First-principles data

Crystal & Space group & Case & observed & Theory & Remark & Result \\
\hline
AgTe$_{3}$ & Im-3m & - & AgTe3 (R3m): volume = 28.44 Å³/atom (diffraction) & DFT (r2SCAN) & - & atomic volume 29 Å³ per atom \\
TiBrCl(100) surface & P4/nmm & 4.6 Å thick layer & - & DFT (LDA) & - & electron work function 3.6 eV \\
double perovskite WZnBa$_{2}$O$_{6}$ & - & neutral vacant barium site (Va$_{\mathrm{Ba}}$), 40-site supercell & - & DFT (r2SCAN) & - & calculated largest eigenvalue gap in the neighborhood of the Fermi level 3.386 eV; calculated highest occupied to lowest unoccupied eigenvalue gap 0.000 eV \\
TiSi & Cmmm & neutral vacant titanium site (Va$_{\mathrm{Ti}}$), Ti-rich limit, 32-atom supercell & - & PET-OMAD-S (machine-learned potential) & - & formation enthalpy 1.2 eV \\
1T-SnSe$_{2}$ & P-3m1 & 2D slab, 1L nanosheet & - & vdW-DF-cx & doubtful: it includes the strain energy of another functional's geometry & formation energy -0.3 eV per atom \\
ScBC & - & (11-20)-oriented slab, around 7 Å in thickness & - & DFT (PBEsol) & - & electron work function 3.5 eV \\
ZnCdTe$_{2}$(11-20) surface & P3m1 & 6.7 Å thick layer & - & DFT (PBE) & - & E$_{surf}$ 0.2 J m⁻² \\
Mg$_{6}$As$_{2}$BiSb & Fmm2 & - & - & DFT (PBEsol) & doubtful: the reference from which the result counts may be unsound & ΔH$_{mix}$ relative to Mg$_{3}$AsSb (Pm) and Mg$_{3}$AsBi (Pm) 4.065 meV per atom \\
B20 RuGe & - & neutral vacant germanium site (Va$_{\mathrm{Ge}}$), Ge-rich limit, 32-atom supercell & - & MACE-MPA-0 (machine-learned potential) & - & formation enthalpy 2.5 eV \\
ZnPtY & I4mm & - & - & MACE-MPA-0 (machine-learned potential) & - & atomic volume 20 Å³ per atom \\
TiHfN$_{2}$ & P4/mmm & - & - & DFT (LDA) & - & atomic volume 10 Å³ per atom \\
WSeTe & P-6m2 & neutral tungsten-on-tellurium antisite (W$_{\mathrm{Te}}$), (0001)-oriented, in-plane biaxial strain of -0.5%, supercell size 24 atoms & - & DFT (LDA) & - & calculated highest occupied to lowest unoccupied eigenvalue gap 0.000 eV \\
rock-salt BaS & Fm-3m & (110) surface, 13.3 Å film & BaS (cubic, Fm-3m): electron affinity = 0.84 eV (800 K) & DFT (LDA) & - & EA 2.4 eV \\
α-Sn(001) surface & Fd-3m & H-terminated 10.0 Å slab & - & revPBE & - & excess energy per unit surface area vs. the bulk and free H$_{2}$ molecules 0.558 J m⁻² \\
ZrHfN$_{2}$ & P-6m2 & neutral zirconium-on-hafnium antisite (Zr$_{\mathrm{Hf}}$), -1.2% biaxial (0001) strain, 36-atom supercell, elemental reference states & - & DFT (PBEsol) & doubtful & formation enthalpy 0.1 eV \\
MgLi$_{2}$(100) surface & Cmcm & 12.2 Å thick layer & - & MEAM (force field) & - & E$_{surf}$ 0.5 J m⁻² \\